Calculated properties

| Compound | Space group | Functional | Volume [Å³ per atom] | expt. |
|---|---|---|---|---|
| manganese phosphide Mn₂P | I4/mcm, #140 | DFT-PBEsol | 10.5 | Mn2P (P-62m): volume = 12.26 Å³/atom (diffraction) |